Compound & Symmetry & Case & Method & Remark & ω_max(Γ) [cm-1] & experimental value \\
\hline
La₂MgO₆Sn & R3̄, #148 & under uniaxial strain of +2.4% in the [0001] direction, other dimensions fixed & optPBE-vdW & without LO-TO splitting & 622 & unstrained La2MgO6Sn (P21/c): highest zone-centre phonon 668.6 cm⁻¹ (powder, Raman) \\
tantalum phosphide & I4₁md, #109 & +1.6% (001) biaxial strain & r2SCAN & without LO-TO splitting & 406 & unstrained TaP (I41md): highest zone-centre phonon 411 cm⁻¹ (single crystal, Raman at room temperature) \\
Ag2Sb & Fm-3m & - & PBEsol & without LO-TO splitting & 143 & - \\
Cu₃O & P3̄1m, #162 & 12 GPa & HISS & without LO-TO splitting & 518 & - \\
AgBiF₄ & I4₁/amd, #141 & - & r2SCAN & without LO-TO splitting & 418 & - \\
CoNi₇ & Fm3̄m, #225 & in the CoIr₇ lattice & PBEsol & without LO-TO splitting & 126 & - \\
In3N2P & I-4m2 & - & r2SCAN & without LO-TO splitting & 503 & - \\
Ba₃CaSe₄ & P4/mmm, #123 & - & PET-OMat-S (machine-learned potential) & without LO-TO splitting & 182 & - \\
MoTi & Pm3̄m, #221 & - & PBEsol & without LO-TO splitting & 250 & - \\
C₅Mo₂Si₂Ti & R3m, #160 & -1% (0001) biaxial strain & PET-OMAD-S (machine-learned potential) & without LO-TO splitting & 792 & - \\
CdHfF6 & Fm-3m & - & r2SCAN & without LO-TO splitting & 657 & - \\
Au₃Ti₂ & C2/m, #12 & - & PBEsol & without LO-TO splitting & 229 & - \\
AgCaMgSi₂ & I4̄m2, #119 & - & r2SCAN & without LO-TO splitting & 458 & - \\
Fe2Si & P-3m1 & +0.75% shear strain between [0001] and [11-20] & CHGNet 0.3.0 (machine-learned potential) & without LO-TO splitting & 271 & - \\
Ca4Nb2Se9 & P63/m & - & r2SCAN & without LO-TO splitting & 282 & - \\
GeSc₂Se & R3̄m, #166 & - & SevenNet-l3i5 (machine-learned potential) & without LO-TO splitting & 183 & - \\
HgInSc₂ & Fm3̄m, #225 & - & HSE06 & without LO-TO splitting & 190 & - \\
full-Heusler AlCo₂Mn & - & - & CHGNet 0.3.0 (machine-learned potential) & without LO-TO splitting & 313 & - \\
InIr₂SiSr₂ & P4mm, #99 & - & HSE06 & without LO-TO splitting & 351 & - \\
AlHfPtPd & F-43m & - & SevenNet-l3i5 (machine-learned potential) & without LO-TO splitting & 204 & - \\
H₆Rb₂Sn & Fm3̄m, #225 & - & PBEsol & without LO-TO splitting & 1520 & - \\
HfMoGe2 & Imm2 & - & PET-OMat-S (machine-learned potential) & without LO-TO splitting & 261 & - \\
Al₂F₆MoNa & Fm3̄m, #225 & - & r2SCAN & without LO-TO splitting & 541 & - \\
Mn2Co3Tl & Cmmm & on the lattice of Mn2Co3Al & r2SCAN & without LO-TO splitting & 369 & - \\